First-principles data

Task: estimate the PBE+D3(BJ) result for a two-dimensional (2D) nanosheet of TaSe2 (C2/m) (2 layers thick).
Answer: work function 4.97 eV
Measurements on TaSe2 (P63/mmc) find a work function of 5.5 eV (film, 4 layers, in-situ ultraviolet photoemission).

Q: What does r2SCAN+rVV10 give for the (110) surface of Co (Fm-3m) (5.0 Å film)?
A: The net magnetic moment μ is 1.89 μB per atom.

Q: What does GGA-PBE give for the neutral barium vacancy (V_Ba) in Ba2CuO2Se (P4/mmm) (supercell size: 24 atoms, reference: pure elements)?
A: The formation energy is 6.10 eV.

Q: What does PBE+D3(BJ) give for Ba2HFCl2 (P-4m2) (remark: doubtful: it includes the strain energy of another functional's geometry)?
A: The ΔE_mix vs. P4/nmm BaFCl and P4/nmm BaHCl is 0.626 meV per atom.

Q: What does GGA-PBEsol give for the neutral tellurium vacancy (V_Te) (site 1 of 3) in Cd2Zn4Se3Te3 (P3m1) (cell size N_atoms = 36)?
A: The computed width of the largest electronic gap close to E_F is 0.478 eV and the computed E_gap (HOMO-LUMO) is 0.478 eV.

Q: What does r²SCAN give for WP (P-6m2)?
A: The density of states N(E) averaged over approximately E_F ± 0.4 eV is 0.358 states/eV per atom.

Q: What does GGA-PBE give for the (100) face of PtPdSn8 (C222) (9.8 Å thick)?
A: The surface energy σ is 0.67 J m⁻².

Q: What does MACE-MPA-0 (machine-learned potential) give for CoNiPt2 (I4/mmm)?
A: The bulk modulus K is 237 GPa.

Task: estimate the LDA result for the (001) face of Ni2GeSi (P21/m) (5.8 Å thick) (remark: doubtful: it includes the strain energy of another functional's geometry).
Answer: surface energy σ 1.64 J m⁻²

Task: estimate the MACE-MPA-0 (machine-learned potential) result for SiGe3 (P-4m2).
Answer: highest zone-center phonon frequency of the computed cell 343.0 1/cm and ΔH_mix from the Fd-3m end members Ge and Si 9.275 meV per atom

Q: What does GGA-PBEsol give for an antimony substitutional on germanium (Sb_Ge) (site 6 of 11) in Ge11Si3 (P1) (substituted fraction x = 1/22) (remark: doubtful)?
A: The ΔE_sub is 0.82 eV.

Q: What does r²SCAN give for Au2InSn (Pmn21)?
A: The density of states N(E) averaged over approximately E_F ± 0.2 eV is 0.359 states/eV per atom.

Task: estimate the GGA-PBE result for the (10-10) face of WN (P63mc) (5.0 Å thick).
Answer: work function 4.86 eV
In the lab, WN (phase not stated) shows a work function of 5 eV (capacitor top electrode material).

Task: estimate the GGA-PBE result for InGaAl2P3N (Pm).
Answer: volume per atom 19.4 Å^3/atom

Task: estimate the PBE0@PBE result for the (11-20) face of AlGaN2 (P3m1) (4.7 Å thick).
Answer: ionisation energy 6.70 eV

Task: estimate the PBE+D3(BJ) result for S (P3121).
Answer: m_h* (harmonic average over directions) 0.811 m0